formula	space group	case	method	mean atomic volume [A^3/atom]	observed
TaAl2	Cmmm	-	SevenNet-l3i5 (machine-learned potential)	16	-
cubic HgTe	F-43m	+2% uniaxial strain along [111]	PBEsol+D3	34	unstrained HgTe (F-43m): volume 33.50 Å³/atom (diffraction)
orthorhombic CdZn₂S₃	Imm2	-	Stillinger-Weber (force field)	21	-
tetragonal ZrInSn₂	P4/mmm	-	DFT-PBEsol	23	-
tetragonal SrIrGa₃	I4mm	-	DFT-PBEsol	20	-
rhombohedral In₃GaAsSb₃	R3m	-	DFT-PBEsol	31	-
cubic AuCu₇	Fm-3m	-	r2SCAN+rVV10	12	-
monoclinic TaNb₃AsP₃	Cm	-	DFT-PBEsol	16	-
rhombohedral Li₂TlAsI₆	R-3	+2% uniaxial strain along [0001]	DFT-r2SCAN	39	-
monoclinic Mg₂BN₂I	C2/c	-	DFT-HSE06	16	-
rhombohedral MgTe	R3m	-	DFT-r2SCAN	34	MgTe (P63mc): volume 32.42 Å³/atom (diffraction)
tetragonal MgInAlS₄	I-4	-	DFT-r2SCAN	24	-
tetragonal CaCdCu	P4/nmm	-	MACE-MPA-0 (machine-learned potential)	23	-
tetragonal MgCdSe₂	P4/mmm	-	PET-OMat-S (machine-learned potential)	22	-
T′-La₂CuO₄	-	-2.25% biaxial strain in the (100) plane	DFT-HSE06	14	unstrained La2CuO4 (Cmce): volume 13.58 Å³/atom (diffraction)
hexagonal KLaO₂	P6₃/mmc	-	DFT-PBEsol	18	KLaO2 (R-3m): volume 18.49 Å³/atom (diffraction)